Computed values

At the GGA-PBEsol level, LaAgZn2 in Pnma shows an elastic Debye temperature of 225.6 K.

According to BEEF-vdW, Zn substituting for Ga in Y5Ir2Ga in Fmmm (1 in 4) (remark: doubtful: it includes the strain energy of another functional's geometry) has a substitution energy of 0.50 eV.

According to r²SCAN+rVV10, the point defect P_S (next to 3 W) in ordered W0.5Mo0.5STe in P21/m (1 in 8) has a density of states within about 0.4 eV of the Fermi level of 0.348 states/eV per atom.

At the rVV10 level, Y2CI2 in R-3m shows a bulk modulus of 40 GPa.

At the DD-PBE0 level, the point defect Ti_In in InGaAlSb3 in P2 (1 in 4) shows a calculated widest gap near the Fermi level of 0.603 eV, a calculated gap between filled and empty levels of 0.603 eV, a net spin moment of the cell of 1 μB and a largest spin moment on one atom of 0.854 μB.

At the r²SCAN level, La2RuPt3P4 in P-4m2 shows a lattice constant a of 4.252 Å and a lattice constant c of 9.747 Å.

At the GGA-PBEsol level, Ir3Zn2(10-11) surface in R-3m (7.1 Å film) shows a work function of 4.95 eV.

According to r²SCAN, Y2PdGe(010) surface in P21/m (12.8 Å film) has a calculated band gap of 0.00 eV.

According to AM05, S substituting for Se (next to 2 Hf and 1 Te) in a sheet of HfTeSe4 (1 in 24) has an electron affinity of 4.58 eV.

In experiments on undoped CdSe (sphalerite, F-43m), the band gap is 1.7 eV (300 K, direct). At the HSE level, the point defect C_Se in zinc blende cadmium selenide (1 in 16) shows a calculated widest gap near the Fermi level of 1.105 eV and a calculated gap between filled and empty levels of 0.000 eV.

At the DFT-LDA level, SbInSeTe2 in R3m shows a volume of 28.0 Å³/atom.

At the DD-RSH-CAM level, the point defect Al_In in ordered YSc1.5In0.5N3 in P4mm (1 in 4) shows a calculated widest gap near the Fermi level of 1.365 eV and a calculated gap between filled and empty levels of 1.365 eV.

In experiments on PbHfO3 (Pbam), the volume is 13.97 Å³/atom (diffraction). At the r²SCAN level, lead hafnate in C2/m shows a volume of 15.2 Å³/atom.

At the HSE level, a neutral Na-on-Hg antisite in NaBaHgBi in F-43m (32-atom cell) (remark: doubtful) shows a calculated widest gap near the Fermi level of 0.585 eV, a net spin moment of the cell of 1 μB and a largest spin moment on one atom of 0.016 μB.

According to r²SCAN, Zr2Mo2C3 in P-1 has a density of states within about 0.4 eV of the Fermi level of 0.436 states/eV per atom.

According to GGA-PBEsol, NiSeS(001) surface in P213 (11.3 Å film) has a calculated band gap of 0.00 eV.

According to optB88-vdW, the point defect Y_Ti in 211 MAX phase Ti2AlC (1 in 16) has a density of states within about 0.4 eV of the Fermi level of 0.465 states/eV per atom.

At the SOGGA level, the neutral point defect v_P in MgMnVP2O8F2 in P-1 (30-atom cell) shows a net spin moment of the cell of 6.999 μB and a largest spin moment on one atom of 3.250 μB.

According to HSE, Sc4Rh8TlInAl2 in I4/mmm has a volume of 15.6 Å³/atom.

At the GGA-PBEsol level, a neutral Ge-on-Si antisite in La2Ru2GeSi in P4mm (24-atom cell, from the pure elements) shows a formation energy of 0.31 eV.

At the DFT-LDA level, the point defect Sb_Bi in Cu4Sn3Bi in Pmm2 (1 in 4) shows a density of states within about 0.4 eV of the Fermi level of 0.356 states/eV per atom.

According to TM, RuSbAs in P21/c (remark: doubtful: the gap is so narrow that the bands may be inverted) has an electron effective mass of 0.74 m_e.

According to GGA-PBEsol, the (010) surface of Bi3SbSe6 in P21/m (8.2 Å film) has a mean distance to the nearest neighbour of 2.681 Å, a distance between the film's outermost nuclei of 6.640 Å and a shortest distance between two atoms of 2.611 Å.

At the DFT-LDA level, the point defect Nb_Pt in 1T-platinum disulfide (1 in 9) (remark: doubtful) shows a net spin moment of the cell of 0.325 μB and a largest spin moment on one atom of 0.086 μB.